crystal  symmetry  case  method  remark  result  expt.
MgRh6Pt  C2/m  pressure: 7.5 GPa  DFT-PBEsol  -  density of electronic states g(E) within roughly 0.2 eV on either side of the Fermi level 1.116 states/eV per atom  -
Mg3BN3  P4/mmm  -  DFT-HSE06  -  cell length a 3.076 angstrom; lattice constant c 7.859 angstrom; ρ_calc 2.808 g cm⁻³; mean distance to the closest neighbouring atom 1.747 angstrom; shortest Mg–neighbor distance in the first coordination shell 2.015 angstrom; distance from magnesium to the furthest atom in its first coordination sphere 2.250 angstrom  Mg3BN3 (tetragonal, high-pressure phase): density 2.8 g/cm³ (calculated from lattice parameters)
ZrPt2S2Se4  P3m1  -  PET-OMat-S (machine-learned potential)  doubtful: it includes the strain energy of another functional's geometry  formation energy from the elements -0.73 eV atom⁻¹  -
Zr2NbSb  Ama2  -  PET-OMAD-S (machine-learned potential)  -  bulk modulus B0 117 GPa  -
MgPd3  P63/mmc  -  vdW-DF2  -  density of electronic states g(E) within roughly 0.2 eV on either side of the Fermi level 0.921 states/eV per atom  -
Ga6AsBi5  R3  -  PET-OMAD-S (machine-learned potential)  -  formation energy from the elements 0.02 eV atom⁻¹  -
Ti3Ru  P4/mmm  -  WC  -  density of electronic states g(E) within roughly 0.2 eV on either side of the Fermi level 1.283 states/eV per atom; avg. Fermi velocity vF 2.721 10⁵ m/s  -
Cu4Ag5  I4/mmm  -  DFT-PBEsol  -  density of electronic states g(E) within roughly 0.2 eV on either side of the Fermi level 0.276 states/eV per atom  -
In4BAs3Sb2  Cm  +1% biaxial strain in the (001) plane  DFT-r2SCAN  -  cell length a 14.28 angstrom; b-axis lattice constant 4.273 angstrom; lattice constant c 10.41 angstrom; ρ_calc 5.620 g cm⁻³; mean distance to the closest neighbouring atom 2.480 angstrom; shortest Sb–neighbor distance in the first coordination shell 2.322 angstrom  -
KSiN5O2  P21/c  -  DFT-PBEsol  doubtful  mh* (harmonic average over directions) 6.921 m_0  -
NbMo3Co3  P-6m2  -0.75% uniaxial strain along [11-20]  DFT-r2SCAN  -  lattice constant c 4.762 angstrom; ρ_calc 9.885 g cm⁻³; mean distance to the closest neighbouring atom 2.457 angstrom; shortest Nb–neighbor distance in the first coordination shell 2.744 angstrom; distance from niobium to the furthest atom in its first coordination sphere 3.002 angstrom; avg. transverse strain εT 0.213 %  -
TiNbRu3Al3  Pmm2  -  DFT-r2SCAN  -  volume 14.8 A^3/atom  -
CsO4Cl  P42/nmc  -  DFT-PBEsol  -  static dielectric constant 5.0  -
Hf4GaS8  F-43m  -  MS0  -  volume 21.7 A^3/atom  -
Tl4MnSnF12  R-3m  -  DFT (LDA)  -  magnetic moment per atom 0.17 μB/atom  -
RhSn2  Fm-3m  -  DFT-HSE06  -  lowest zone-center optical phonon frequency (negative if imaginary) 143.1 cm-1  -
V2Rh2In  I4/mmm  in the Ta2Rh2In lattice  r2SCAN+D3(BJ)-ATM  -  density of electronic states g(E) within roughly 0.2 eV on either side of the Fermi level 0.877 states/eV per atom  -
SrBi2S4  R-3m  in the CaBi2S4 lattice  LDA (VWN)  -  calculated energy gap 0.90 eV  -
SnPdTe3Se  P3m1  -  PET-OMAD-S (machine-learned potential)  without LO-TO splitting  highest optical phonon frequency at Γ 183 cm-1  -
Sc2Al3SiGe  P-1  P-1 ordered phase, 100% dissimilar pairs  SevenNet-l3i5 (machine-learned potential)  -  bulk modulus B0 86 GPa  -
Ta2TiSiC4  P3m1  -  PET-MAD-S 1.6 (machine-learned potential)  without LO-TO splitting  highest optical phonon frequency at Γ 785 cm-1  -
perovskite-type CeRh3B  -  -  DFT-PBEsol  -  volume 14.6 A^3/atom  volume 14.56 Å³/atom (diffraction)
FePt2Ni6  C2/m  -  DFT-r2SCAN  -  cell length a 8.190 angstrom; b-axis lattice constant 3.596 angstrom; lattice constant c 7.697 angstrom; ρ_calc 12.39 g cm⁻³; mean distance to the closest neighbouring atom 2.461 angstrom; β (conventional cell) 109.3 °  -
LaYO2Te  I4mm  -1.6% (001) biaxial strain  DFT-r2SCAN  -  mh* (harmonic average over directions) 0.479 m_0; E_strain 6.410 meV per atom; average in-plane stress (σxx + σyy)/2 (tensile > 0) -3.158 GPa  -